## lead zirconium tin oxide Pb2ZrSnO6 (#99), -1.5% biaxial strain in the (100) plane
DFT (PBEsol) results
atomic volume: 13.8 Å³ per atom

## Cs2KInI6 (Fm-3m), +2.4% biaxial strain in the (001) plane
HSE06@PBE results
theoretical minimum direct band gap: 2.102 eV

## S3TeW2 (#156)
DFT (PBE) results
theoretical electronic band gap: 0.37 eV

## tungsten molybdenum sulfide WMo3S8 (#187)
PET-OMAD-S+D3(BJ) (machine-learned potential) results
atomic volume: 16.3 Å³ per atom

## Al2AsSb (#115)
DFT (PBE) results
atomic volume: 26.7 Å³ per atom

## FeBiI (Pmn21), -1.5% uniaxial strain along [001]
DFT (PBEsol) results
electronic density of states near the Fermi level (within about 0.2 eV): 0.792 states/eV per atom
spin polarization P close to the Fermi level: -48.55 %
max. atomic spin moment ms: 1.796 μB

## SeSn2Te (#31)
r2SCAN+rVV10 results
theoretical density: 6.172 g/cm3
⟨dNN⟩: 2.848 angstrom
a-axis lattice constant: 4.269 angstrom
lattice parameter b: 11.84 angstrom
cell parameter along the c axis: 4.726 angstrom
mean Sn-site bond distance (CN = 3): 2.872 angstrom

## Ti-Nb-Co compound TiNb3Co4 (#123), +2% biaxial strain in the (001) plane, other dimensions held
PW91 results
electronic density of states near the Fermi level (within about 0.2 eV): 0.880 states/eV per atom
spin polarization P close to the Fermi level: 42.76 %
max. atomic spin moment ms: 1.372 μB

## ruthenium niobium vanadium nitride RuNb4VN6 (#156)
DFT (PBE) results
electronic density of states near the Fermi level (within about 0.4 eV): 0.539 states/eV per atom

## NbNiSi2 (I-4m2)
DFT (PBE) results
E_f: -0.40 eV/atom

## Mo4S5Se3 (#8), -3.6% biaxial strain in the (100) plane
PBE+D3(BJ) results
atomic volume: 17.2 Å³ per atom

## cobalt nickel silicide CoNiSi4 (#123), +2% uniaxial strain along [001]
GFN1-xTB (tight binding) results
E(ε) − E(0): 1.110 meV atom⁻¹
uniaxial stress (tension positive): 0.909 GPa

## LiMgSn (P63/mmc), on the lattice of LiHgSn
LDA (VWN) results
remark: doubtful
electronic density of states near the Fermi level (within about 0.2 eV): 0.382 states/eV per atom

## willemite-II silicon nitride (#220), at 6 GPa
PBE0@PBE results
theoretical electronic band gap: 6.28 eV
measured: Si3N4 (amorphous) at ambient pressure: band gap 5.0 eV (approximate value)

## AuCuO4F2, sheet
DFT (PBEsol) results
electron band mass: 3.60 mₑ

## zirconium vanadium nitride ZrVN2 (#123)
MACE-MPA-0 (machine-learned potential) results
elastic modulus C44: 82.00 GPa
Poisson's ratio (Hill): 0.309
polycrystalline longitudinal sound velocity: 7.448 km/s
transverse wave speed cT in a polycrystalline solid: 3.916 km/s
Debye temperature from elastic wave velocities: 590.6 K

## rock-salt zirconium mononitride (#225)
r2SCAN meta-GGA results
atomic volume: 12.1 Å³ per atom
measured: volume 11.99 Å³/atom (diffraction)

## ZB gallium(III) arsenide, -0.75% biaxial strain in the (110) plane
GFN1-xTB (tight binding) results
remark: without LO-TO splitting
top zone-centre optical mode: 220 cm^-1
measured: unstrained GaAs (F-43m): highest zone-centre phonon 269.1 cm⁻¹ (polycrystal, 295 K, micro-Raman)

## GeHfO8Si2 (#44), -1% biaxial strain in the (001) plane
GLLB-SC results
electron band mass: 0.42 mₑ

## As5In6P (#8), -4.5% biaxial strain in the (100) plane
DFT (PBEsol) results
atomic volume: 26.5 Å³ per atom

## Ga3PAs2 (I-4m2)
DFT-LDA results
atomic volume: 21.3 Å³ per atom

## chromium niobium vanadium nitride CrNbVN3 (#189)
DFT (PBEsol) results
electronic density of states near the Fermi level (within about 0.4 eV): 0.408 states/eV per atom
spin polarization P close to the Fermi level: 29.08 %
max. atomic spin moment ms: 0.844 μB

## WN (tungsten mononitride) (#186), -3.6% biaxial strain in the (0001) plane, other dimensions held
DFT (PBEsol) results
electronic density of states near the Fermi level (within about 0.2 eV): 0.592 states/eV per atom
mean carrier speed at the Fermi energy: 4.456 10⁵ m/s
E(ε) − E(0): 67.01 meV atom⁻¹
mean biaxial stress (tension positive): -27.69 GPa

## K-Cd-Bi compound KCdBi (#129)
SevenNet-0 (machine-learned potential) results
atomic volume: 36.0 Å³ per atom